First-principles data

According to mBEEF, zinc-blende CdSe in F-43m, cubic (biaxially strained by +0.8% in the (110) plane) has a volume of 29.6 Å³ per atom. In experiments on unstrained CdSe (P63mc), the volume is 28.05 Å³/atom (diffraction).

According to DFT-PBEsol, As6BIn5 in Pm, monoclinic (biaxially strained by -1% in the (001) plane) has a volume of 24.9 Å³ per atom.

According to DFT-PBEsol, orthorhombic GeNi (biaxially strained by +1% in the (001) plane) has a volume of 13.2 Å³ per atom. Measurements on unstrained GeNi (Pnma) find a volume of 13.40 Å³/atom (diffraction).

At the rMS-RPBEl level, AuPtSb2 in P-3m1, trigonal shows a volume of 22.1 Å³ per atom.

At the HSE06+D3 level, Se2Si in P-3m1, trigonal (uniaxial [11-20] strain of -3%) shows a volume of 21.1 Å³ per atom. Measurements on unstrained Se2Si (Ibam) find a volume of 28.28 Å³/atom (diffraction).

According to DFT-PBEsol, SZr in P4/nmm, tetragonal (uniaxial [100] strain of +2%) has a volume of 17.4 Å³ per atom. Experimentally, unstrained SZr (P4/nmm) has a volume of 19.88 Å³/atom (diffraction).

According to DFT-PBEsol, Hf3TiC2S2 in P-6m2 has a volume of 14.0 Å³ per atom.

At the B1WC level, Ba6SnO8 in Fm-3m shows a volume of 20.2 Å³ per atom.

According to PET-OMat-S (machine-learned potential), Mo2TaTiW2 in I4/mmm, tetragonal has a volume of 16.2 Å³ per atom.

At the DFT-PBEsol level, KCoBr3 in P63/mmc (no spin) shows a volume of 25.1 Å³ per atom.

According to PET-MAD-S 1.6 (machine-learned potential), Ba2In7Sn in P-4m2, tetragonal has a volume of 30.4 Å³ per atom.

According to DFT-HSE06, cubic Hf3N4 (uniaxial [111] strain of +1.2%) has a volume of 10.8 Å³ per atom. In the lab, unstrained Hf3N4 (I-43d) shows a volume of 10.75 Å³/atom (diffraction).

At the MS-B86bl level, B2 MgY shows a volume of 28.1 Å³ per atom. Measurements on MgY (Pm-3m) find a volume of 27.65 Å³/atom (diffraction).

According to DFT (LDA), Ag2Cl4CuLi in Fmm2, orthorhombic has a volume of 21.3 Å³ per atom.

At the GFN1-xTB (tight binding) level, CGeSi8 in R3m, rhombohedral (uniaxial [11-20] strain of -1.5%) (remark: doubtful: this method may have relaxed the cell to another structure than the given one) shows a volume of 20.4 Å³ per atom.

According to MACE-MPA-0 (machine-learned potential), double perovskite FeMoO6Pb2 has a volume of 13.2 Å³ per atom.

According to DFT-r2SCAN, Hf2Ti2MoIr3 in I-4m2 (+0.5% biaxial strain in the (001) plane) has a volume of 16.3 Å³ per atom.

According to DFT-PBEsol, AgO3RbSn2 in R-3m, rhombohedral has a volume of 19.8 Å³ per atom.

At the CHGNet 0.3.0 (machine-learned potential) level, Al5AuMoTa in Pmm2, orthorhombic (biaxially strained by -0.5% in the (100) plane) (remark: doubtful: it relaxed to a cell whose proportions differ from the given one's by over 8%) shows a volume of 15.8 Å³ per atom.

At the r2SCAN+rVV10 level, CS2 in P4_2/mnm, tetragonal (biaxially strained by +1.5% in the (001) plane) shows a volume of 26.5 Å³ per atom.

According to DFT-r2SCAN, zinc-blende BeS (biaxially strained by -1.5% in the (111) plane) has a volume of 14.1 Å³ per atom.

At the DFT-r2SCAN level, CoRuSc4 in I422, tetragonal (under 6 GPa pressure) shows a volume of 18.1 Å³ per atom.

According to rev-vdW-DF2, Pt3S3SeTe4Ti in Cm, monoclinic has a volume of 22.8 Å³ per atom.

According to DFT-r2SCAN, Nb3Co2Al3 in P-62m has a volume of 15.4 Å³ per atom.

At the EAM (force field) level, Co5Ta4 in I4/mmm, tetragonal shows a volume of 13.4 Å³ per atom.

According to MACE-MPA-0 (machine-learned potential), BGa3P4 in Amm2, orthorhombic has a volume of 18.4 Å³ per atom.

According to DFT-PBEsol, Cl3Rb in R-3m, rhombohedral has a volume of 42.5 Å³ per atom.

According to SevenNet-0 (machine-learned potential), HfZr2PtAu2Al3 in Amm2 has a volume of 18.6 Å³ per atom.

According to DFT-r2SCAN, Al3Co3Cu in R3m, rhombohedral (uniaxial [0001] strain of +1.5%) (remark: doubtful) has a volume of 12.6 Å³ per atom.

According to DFT-PBEsol, Ta2W3N5 in Amm2 (at 5 GPa) has a volume of 10.2 Å³ per atom.

At the DFT-PBEsol level, Ba2Cu2Cd2Te5 in P1 shows a volume of 30.3 Å³ per atom.

According to GFN1-xTB (tight binding), Co6Si6Zr in P6/mmm, hexagonal has a volume of 12.6 Å³ per atom.